According to r2SCAN+rVV10, Ti3La4O12 in R-3 has an incompressibility of 171 GPa.
At the r2SCAN+rVV10 level, Cd3As2 in Ia-3 shows an incompressibility of 58 GPa. Measurements on Cd3As2 (tetragonal phase I, I41/acd) find a bulk modulus of 54 GPa (300 K, high-pressure powder XRD).
According to DFT (r2SCAN), RuCr2 in Fd-3m has an incompressibility of 274 GPa.
At the DFT (r2SCAN) level, La4Ge3 in I-43d shows an incompressibility of 52 GPa.
At the DFT (r2SCAN) level, GaAg2Ca in Pnma shows an incompressibility of 65 GPa.
According to r2SCAN+D4, Nb3Se2 in I4/mmm has an incompressibility of 70 GPa.
According to r2SCAN+rVV10, Mg3Sb2 in Ia-3 has an incompressibility of 43 GPa. As measured, Mg3Sb2 (trigonal CaAl2Si2-type, P-3m1) has a bulk modulus of 38 GPa (300 K, equation of state fit to powder XRD).
At the r2SCAN+rVV10 level, Cu2Ca3Ge3O12 in Ia-3d shows an incompressibility of 143 GPa.
According to DFT (r2SCAN), Ba3Ag2S4 in C2/m has an incompressibility of 48 GPa.
According to DFT (r2SCAN), Ba4Ge2Te5Se3 in P1 has an incompressibility of 26 GPa.
At the r2SCAN+rVV10 level, B1 LaTe shows an incompressibility of 61 GPa. As measured, it has a bulk modulus of 55 GPa.
At the DFT (r2SCAN) level, MAX-phase GaCr2N shows an incompressibility of 152 GPa.